Simulation summary

Calculations on Sr2Cu3O4Br2 (I4/mmm) (+1% uniaxial strain along [001], other dimensions held) with r2SCAN yield a net magnetic moment μ of 0.09 μB/atom.

Calculations on FeNbSe4 (P-6m2, #187) with r2SCAN yield a net magnetic moment μ of 0.32 μB/atom.

With PBE+U, we obtain for Sr4MnOsO8 (Cmmm, #65) a net magnetic moment μ of 0.07 μB/atom.

With LDA, we obtain for Y3Ni13B2 (P6/mmm, #191) (under 3 GPa) a net magnetic moment μ of 0.00 μB/atom. In the lab, Y3Ni13B2 (phase not stated) at ambient pressure shows a saturation moment per atom of 0.0139 μB (5 K, in 5 T, weak ferromagnetism).

With PBEsol, we obtain for hausmannite (trimanganese tetraoxide) (ε_biax = +1% in the (100) plane) (remark: not the ground state) a net magnetic moment μ of 1.84 μB/atom. Measurements on unstrained Mn3O4 (body-centred tetragonal, I41/amd) find a saturation moment per atom of 0.264 μB.

Calculations on CaCoNiP2 (I-4m2, #119) (uniaxial strain ε = +1.2% along [001]) with PBE yield a net magnetic moment μ of 0.17 μB/atom.

With PBE, we obtain for barium iron niobate (P4/mmm, #123) (applied [100]–[001] shear of +1.2%) a net magnetic moment μ of 0.42 μB/atom.

With PBE, we obtain for CaCoNiAs2 (I-4m2, #119) (ε_biax = +2% in the (110) plane) a net magnetic moment μ of 0.19 μB/atom.

Calculations on YCo3Ga2 (P6/mmm, #191) with PBE yield a net magnetic moment μ of 0.17 μB/atom.

With PBE+U, we obtain for Sr3V2TlO8 (Aem2, #39) a net magnetic moment μ of 0.02 μB/atom.

Calculations on H2NiO2 (P-3m1, #164) (under 0.5 GPa) with B3LYP yield a net magnetic moment μ of 0.40 μB/atom.

With PBE, we obtain for Li4Nb3Mn3Te2O16 (Cm, #8) (uniaxial strain ε = +1.2% along [010]) (remark: not the ground state) a net magnetic moment μ of 0.50 μB/atom.

With PBEsol, we obtain for Cr2Te3 (R-3) a net magnetic moment μ of 1.21 μB/atom. In the lab, CrTe1.5 (alloy, P-31c) shows a saturation moment per atom of 0.72 μB (5 K, magnetisation isotherm).

With PBE, we obtain for MnNi2O3 (P-3m1) (on the lattice of CuNi2O3) a net magnetic moment μ of 1.24 μB/atom.

With PBE+U, we obtain for BaMnSbBi (I4/mmm, #139) a net magnetic moment μ of 0.00 μB/atom.

With PBE, we obtain for La2CoPtSi2 (Pmmn) a net magnetic moment μ of 0.01 μB/atom.

Calculations on Ni2SeO (P4/mmm, #123) (under 7.5 GPa) with LAK yield a net magnetic moment μ of 0.88 μB/atom.

Calculations on MnZn (Pm-3m, #221) with r2SCAN yield a net magnetic moment μ of 1.91 μB/atom.

Calculations on FeCo2Pt (P2/m, #10) (applied [010]–[100] shear of +1.12%) with PBEsol yield a net magnetic moment μ of 1.60 μB/atom.

With PBEsol, we obtain for MnFe2Pt3 (P4/mmm) a net magnetic moment μ of 1.85 μB/atom.

With PBE+U, we obtain for Eu2SrGe3O9 (C2/c, #15) a net magnetic moment μ of 0.93 μB/atom.

With r2SCAN, we obtain for beta-cobalt a net magnetic moment μ of 1.84 μB/atom. Measurements on it find a saturation moment per atom of 1.751 μB (β).

With r2SCAN, we obtain for ScMnWO6 (C2/c, #15) a net magnetic moment μ of 0.45 μB/atom.

Calculations on CoPt (Pm-3m, #221) with PBE yield a net magnetic moment μ of 1.16 μB/atom. In experiments on CoPt (tetragonal, P4/mmm), the saturation moment per atom is 1.18 μB (low temperature).

Calculations on FeCoB2 (Pmc21) with WC yield a net magnetic moment μ of 0.25 μB/atom.

Calculations on Nb2TiVS8 (Cm) (+3% biaxial strain in the (001) plane, other dimensions held) with PBEsol yield a net magnetic moment μ of 0.13 μB/atom.

Calculations on Nb3VO8 (Cmmm) (-2% uniaxial strain along [010]) with PBEsol (remark: not the ground state) yield a net magnetic moment μ of 0.27 μB/atom.

Calculations on Ba2CuTeO6 (I4/mmm, #139) with LDA yield a net magnetic moment μ of 0.08 μB/atom.

With BLYP, we obtain for Fe2CoCu (Cmcm, #63) a net magnetic moment μ of 1.65 μB/atom.

Calculations on CoNiIn2 (P4/mmm, #123) with LDA yield a net magnetic moment μ of 0.10 μB/atom.

With PBEsol, we obtain for ZrVSe4 (Pc, #7) ((001) in-plane biaxial strain of -3.6%, no out-of-plane cell relaxation) a net magnetic moment μ of 0.17 μB/atom.

With LDA, we obtain for iron palladium (R-3m, #166) a net magnetic moment μ of 1.60 μB/atom. Experiment gives FePd (alloy, Fm-3m) a saturation moment per atom of 1.685 μB (magnetic induction).